Crystal  Symmetry  System  measured  Theory  Remark  Result
cubic CdS  F-43m  -  volume = 24.81 Å³/atom (diffraction)  PET-OMat-S (machine-learned potential)  -  volume 26.1 Å³/atom
Cu2CdSiS4  I-42m  -  -  PBEsol  -  me* 0.17 m_e
δ-Al3Ni2  -  Mo on the Al site (MoAl) (6-fold site), 1 in 18  -  PBEsol  doubtful  substitution energy 2.81 eV
Pt7Cu5  P4mm  Ag on the Cu site (AgCu) (site 3 of 5), 10% Ag  -  r2SCAN  -  average DOS within approximately ±0.4 eV of the Fermi level 0.949 states/eV per atom
Fe4Pd5  I4/mmm  -  -  MS1  doubtful: it includes the strain energy of another functional's geometry  formation energy -0.11 eV per atom
BiSbSeTe2  R-3m  two-dimensional (2D) nanosheet, 2 layers  -  rVV10  -  ionisation energy 5.22 eV
K2ZnTe2  C2/c  neutral K vacancy, 30-atom cell, from the pure elements  -  r²SCAN+D4+SOC  doubtful: it includes the strain energy of another functional's geometry  energy of formation 3.04 eV
PtAg15  P-6m2  neutral vacancy on the Ag sublattice (VAg) (site 2 of 5), 32-atom cell, Pt-rich  -  HSE06  doubtful: it includes the strain energy of another functional's geometry  energy of formation 0.43 eV
Ta3NbMoS10  Cm  Se on the S site (SeS) (site 7 of 10), 1 in 30  -  r²SCAN+SOC  doubtful: the average over energy may be far from the value at the Fermi level itself, and can even change the other way  average DOS within approximately ±0.4 eV of the Fermi level 0.502 states/eV per atom
La2Ir4CuGa3  P-4m2  neutral vacancy on the Ga sublattice (VGa) (4-fold site), 30-atom cell, from the pure elements  -  HSE06  doubtful: it includes the strain energy of another functional's geometry  energy of formation 3.00 eV
Mg3CdZn2S6  Cm  neutral Mg vacancy (site 2 of 3), 36-atom cell, from the pure elements  -  r2SCAN  -  energy of formation 6.45 eV
SrCu  R-3m  -  -  r2SCAN  -  formation energy -0.08 eV per atom
InAl5P2Sb4  P1  neutral P vacancy (next to 3 Al and 1 In), 36-atom cell, from the pure elements  -  PBEsol  doubtful  energy of formation 2.56 eV
Hf2PdGe2  P4/mbm  -  -  HSE06  -  average DOS within approximately ±0.4 eV of the Fermi level 0.285 states/eV per atom
HfSnS2Te2  P2/m  two-dimensional (2D) nanosheet, 2 layers  -  LDA  doubtful  vacuum work function 5.67 eV
LaSe2  C2/m  neutral F interstitial, 24-atom cell, Se-rich  -  HSE06  doubtful: it includes the strain energy of another functional's geometry  energy of formation -1.87 eV
LaTiNO2  I212121  Cl on the O site (ClO) (5-fold site), 25% Cl  -  r2SCAN  -  lattice parameter a 5.740 Å; lattice constant b 5.801 Å; c 8.478 Å; avg. dopant–NN distance (2 neighbors) 2.465 Å; per-atom volume change ΔV/V0 14.62 %
(001) K2MoO2S2 surface  C2/c  4.1 Å film  -  WC  -  ionisation energy 5.44 eV
Li2NbO3  C2/m  Mg substituting for Li (site 3 of 3), 1 in 12  -  r2SCAN  -  lattice parameter a 5.212 Å; lattice constant b 8.817 Å; c 5.212 Å; avg. dopant–NN distance (6 neighbors) 2.099 Å; per-atom volume change ΔV/V0 -0.056 %
Ti6CoSb2  P-62m  neutral vacancy on the Sb sublattice (VSb), 27-atom cell, from the pure elements  -  PET-MAD-S 1.6 (machine-learned potential)  -  energy of formation 3.60 eV
SrCaInN  Cmcm  -  -  HSE06  -  calculated energy band gap 0.00 eV
Au3Cu2Ge  P4/mmm  Pb on the Ge site (PbGe), 1 in 4  -  PBEsol  -  substitution energy 0.20 eV
Pd5AuAs  P4/mmm  -  -  optB88-vdW  -  average DOS within approximately ±0.4 eV of the Fermi level 0.544 states/eV per atom
GeBi2Se4  R-3m  -  -  rVV10  -  me* 0.14 m_e